According to r2SCAN, Ac2BrF5 in P-3m1 has a mean atomic volume of 18.9 Å3/atom.
According to r2SCAN, InAgBa₂Te₄ in I4̄2m has a mean atomic volume of 33.8 Å3/atom.
According to r2SCAN+rVV10, LGSe in Pna2₁ has a mean atomic volume of 23.1 Å3/atom. Measurements on it find a volume of 22.98 Å³/atom (diffraction).
According to r2SCAN, Nb3P4S3 in Im-3m has a mean atomic volume of 16.5 Å3/atom.
According to r2SCAN+rVV10, PbSnF6 in R-3 has a mean atomic volume of 13.1 Å3/atom.
At the r2SCAN+rVV10 level, CaCsP in P6₃/mmc shows a mean atomic volume of 37.3 Å3/atom.
At the r2SCAN+rVV10 level, ScTlF₆ in R3̄ shows a mean atomic volume of 14.3 Å3/atom.
According to r2SCAN, Ru₂MgSb in Fm3̄m has a mean atomic volume of 15.3 Å3/atom.
At the PBEsol level, Rh5AuGa4 in P4/mmm shows a mean atomic volume of 13.8 Å3/atom.
According to r2SCAN+rVV10, PdFe₂As₂Se₄ in P2₁/c has a mean atomic volume of 17.1 Å3/atom.
According to r2SCAN, SmTaO4 in C2/c has a mean atomic volume of 12.9 Å3/atom.
According to r2SCAN, AcTe in Fm3̄m has a mean atomic volume of 37.6 Å3/atom.
According to HSE06+D3, Hg₅Bi₂Si₄F₃₆ in R3̄ has a mean atomic volume of 13.4 Å3/atom.
At the r2SCAN level, TaPbS₂ in P6₃/mmc shows a mean atomic volume of 21.9 Å3/atom.
According to r2SCAN+rVV10, KSiHS in P21/m has a mean atomic volume of 21.0 Å3/atom.
At the r2SCAN+D4 level, ZrO₄Te in P2₁/c shows a mean atomic volume of 12.9 Å3/atom.
According to r2SCAN, Ni₂BiNaO₆ in P312 has a mean atomic volume of 13.3 Å3/atom.
At the LDA level, V₂AgSbO₈ in C2/m shows a mean atomic volume of 13.8 Å3/atom.
According to r2SCAN+rVV10, Pb₂Pt₂Ti₃ in I4/mmm (treated as non-magnetic) has a mean atomic volume of 19.9 Å3/atom.
According to r2SCAN, ordered K₀.₂Na₀.₈Cl in R3̄m has a mean atomic volume of 23.7 Å3/atom.
At the r2SCAN level, barium orthoarsenate in R3̄m shows a mean atomic volume of 15.8 Å3/atom. When Ba3(AsO4)2 (R-3m) is measured, the volume is 15.63 Å³/atom (diffraction).
At the vdW-DF-cx level, PdLi₂Cl₆ in R3̄ shows a mean atomic volume of 21.1 Å3/atom.
At the r2SCAN level, KZr2S2 in R-3m (no spin) shows a mean atomic volume of 23.1 Å3/atom.
According to r2SCAN, SnIn₂Rh₂ in P3m1 has a mean atomic volume of 19.2 Å3/atom.